[HSE06] AgCd2GaS4 (space group I-42m): calculated least direct gap = 2.09 eV, calculated band gap with spin-orbit coupling = 2.09 eV, density = 4.66 g/cm³, energy above competing phases = 0 meV/atom [lab value: AgCd2GaS4 (orthorhombic): density = 4.726 g/cm³ (X-ray density from lattice parameters); AgCd2GaS4 (Pmn21): band gap = 2.28 eV (single crystal, 297 K, optical absorption edge)]
[HSE06] orthorhombic calcium metagermanate perovskite: calculated least direct gap = 3.96 eV
[HSE06] gamma-Cu3SbS3: calculated least direct gap = 2.10 eV, calculated band gap with spin-orbit coupling = 1.83 eV [lab value: Cu3SbS3 (I-43m): band gap = 1.0 eV (approximate); Cu3SbS3 (phase not stated): band gap = 1.83 eV (approximate value)]
[HSE06] KCd(NO2)3 (space group R3): calculated least direct gap = 4.08 eV
[HSE06] trigonal Mg3 Se2 Te1 (space group P-3m1): calculated least direct gap = 2.15 eV
[HSE06] Lu2Mo3O12 (space group Pbcn): calculated least direct gap = 5.66 eV, density = 4.00 g/cm³, energy above competing phases = -57 meV/atom
[HSE06] β-lithium metagallate: calculated least direct gap = 5.09 eV, calculated band gap with spin-orbit coupling = 5.09 eV, density = 4.18 g/cm³, energy above competing phases = -100 meV/atom [lab value: band gap = 5.6 eV (orthorhombic), band gap = 5.6 eV (powder, optical band gap), density = 4.19 g/cm³ (orthorhombic, class 2mm)]
[HSE06] monoclinic As1 Be2 P3 Sn2 (space group C2): calculated least direct gap = 1.60 eV, density = 4.34 g/cm³, energy above competing phases = 13 meV/atom
[HSE06] monoclinic Ca5 Sb2 Te2 (space group C2/m): calculated least direct gap = 1.12 eV
[HSE06] SrGa2O4 (space group P21/c): calculated least direct gap = 4.92 eV, density = 4.77 g/cm³, energy above competing phases = -12 meV/atom
[HSE06] pyrochlore Ce2Nd2O7 (remark: 4f levels left out): calculated least direct gap = 3.85 eV
[HSE06] Rb2SnAs2Se6 (space group P-3): calculated least direct gap = 1.43 eV
[HSE06] trigonal CdAs2O6 (cadmium metaarsenate) (space group P-31m): calculated least direct gap = 4.64 eV, calculated band gap with spin-orbit coupling = 4.20 eV
[HSE06] monoclinic Cd1 Mg5 O6 (space group C2/m): calculated least direct gap = 5.05 eV
[HSE06] rhombohedral B6 Ba6 Hf1 O18 Zn1 (space group R-3): calculated least direct gap = 6.30 eV
[HSE06] ZnAl2SiN4 (space group I-42m): calculated least direct gap = 4.76 eV
[HSE06] monoclinic CBrF3 (R-13B1) (space group P2_1/c): calculated least direct gap = 6.52 eV
[HSE06] monoclinic Br6 Pb4 Se1 (space group Cm): calculated least direct gap = 2.74 eV [lab value: Br6 Pb4 Se1 (Imm2): optical gap = 1.6 eV (single crystal, 298 K, approximate value, reflectance)]
[HSE06] orthorhombic Cu1 F6 Sr2 (space group Cmce): calculated least direct gap = 5.95 eV, calculated band gap with spin-orbit coupling = 5.54 eV
[HSE06] orthorhombic Bi1 O5 Rb1 Sr2 (space group Immm): calculated least direct gap = 2.87 eV, calculated band gap with spin-orbit coupling = 2.82 eV
[HSE06] monoclinic Ag2 Ge1 S2 Se1 (space group Cc): calculated least direct gap = 1.59 eV, calculated band gap with spin-orbit coupling = 1.33 eV
[HSE06] chalcopyrite CuAlSe2 (space group I-42d): calculated least direct gap = 2.33 eV [lab value: band gap = 2.65 eV]
[HSE06] NaGaP (space group C2/m): calculated least direct gap = 1.45 eV
[HSE06] monoclinic ZnV2O6 (zinc metavanadate) (space group C2/m): calculated least direct gap = 4.15 eV, density = 3.75 g/cm³, energy above competing phases = 16 meV/atom [lab value: smallest direct gap = 2.6 eV (powder, diffuse reflectance); ZnV2O6 (C2): density = 4350 kg/m³]
[HSE06] monoclinic Ga1 Mg2 N4 Sb1 (space group Pc): calculated least direct gap = 2.89 eV
[r2SCANh] monoclinic Ca1 O8 V3 (space group P2_1/m): calculated least direct gap = 0.67 eV, density = 3.56 g/cm³, energy above competing phases = 26 meV/atom
[r2SCAN] tetragonal Ag2 Ge1 Mg1 Te4 (space group I-4): calculated least direct gap = 0.65 eV
[HSE06] monoclinic Be1 Hg2 Te3 (space group Cc): calculated least direct gap = 1.17 eV
[r2SCAN+U+rVV10] triclinic Cr2 F12 Mg1 (space group P-1): calculated least direct gap = 0.88 eV
[HSE06] Ag2O3 (space group Fdd2): calculated least direct gap = 1.96 eV, calculated band gap with spin-orbit coupling = 1.71 eV
[HSE06] orthorhombic Cl1 Cu1 O2 Pb1 (space group Cmcm): calculated least direct gap = 1.94 eV
[HSE06] tetragonal Ba3 Cl2 In2 O5 (space group I4/mmm): calculated least direct gap = 3.86 eV, calculated band gap with spin-orbit coupling = 2.92 eV